Computed values

MnS (space group I-4m2), neutral N interstitial, 32-atom cell
functional: HSE06 hybrid DFT
remark: doubtful
calculated largest eigenvalue gap in the neighborhood of the Fermi level: 0.833 eV

monoclinic lanthanum orthoniobate
functional: HSE06@PBE
calculated largest eigenvalue gap in the neighborhood of the Fermi level: 6.213 eV
calculated gap between the highest occupied and lowest unoccupied levels: 6.213 eV
experiment: band gap = 4.35 eV (monoclinic fergusonite, powder, UV-vis diffuse reflectance)

Ba3Sr3P4O16 (space group C2/m), Cl substituting for O (site 1 of 6), 1 in 16
functional: DFT-LDA
calculated largest eigenvalue gap in the neighborhood of the Fermi level: 1.846 eV
calculated gap between the highest occupied and lowest unoccupied levels: 0.721 eV

Si2GeN4 (space group No. 74), V_Si^{×} (4-fold site), calculated in a cell of 28 atoms
functional: PBE+D3(BJ)
calculated largest eigenvalue gap in the neighborhood of the Fermi level: 1.537 eV
calculated gap between the highest occupied and lowest unoccupied levels: 0.000 eV

InGa3Se3S (space group No. 156), S_Se^{×} (site 1 of 3), calculated in a cell of 32 atoms
functional: r²SCAN0
calculated largest eigenvalue gap in the neighborhood of the Fermi level: 2.592 eV
calculated gap between the highest occupied and lowest unoccupied levels: 2.592 eV

dipotassium monosulfide (space group No. 225), Se_S, 1 in every 8 substituted
functional: r2SCAN meta-GGA
calculated largest eigenvalue gap in the neighborhood of the Fermi level: 2.695 eV
calculated gap between the highest occupied and lowest unoccupied levels: 2.695 eV

MgI2, Zn substituting for Mg in a sheet, 1 in 12
functional: HSE06+D3(BJ)
calculated largest eigenvalue gap in the neighborhood of the Fermi level: 3.858 eV
calculated gap between the highest occupied and lowest unoccupied levels: 3.858 eV

Mn2SSe (space group No. 166)
functional: DFT (PBEsol)
calculated largest eigenvalue gap in the neighborhood of the Fermi level: 0.208 eV
calculated gap between the highest occupied and lowest unoccupied levels: 0.208 eV

Mg3ZnO4 (space group No. 65)
functional: vdW-DF-cx
calculated largest eigenvalue gap in the neighborhood of the Fermi level: 3.514 eV
calculated gap between the highest occupied and lowest unoccupied levels: 3.514 eV

Al5P4As (space group No. 82), V_As^{×}, calculated in a cell of 40 atoms
functional: DFT (PBE)
calculated largest eigenvalue gap in the neighborhood of the Fermi level: 1.380 eV
calculated gap between the highest occupied and lowest unoccupied levels: 0.000 eV

ZnO (space group P42/mnm), N substituting for O, under +3% of biaxial strain in the (001) plane, 1 in 16
functional: r²SCAN+rVV10
calculated largest eigenvalue gap in the neighborhood of the Fermi level: 0.643 eV
calculated gap between the highest occupied and lowest unoccupied levels: 0.051 eV
experiment: undoped ZnO (adamantine, P63mc): band gap = 3.3 eV (300 K)

Hf3ZrO8 (space group No. 38), F_O (site 2 of 6), 1 in every 16 substituted
functional: DFT (PBEsol)
calculated largest eigenvalue gap in the neighborhood of the Fermi level: 4.126 eV
calculated gap between the highest occupied and lowest unoccupied levels: 0.000 eV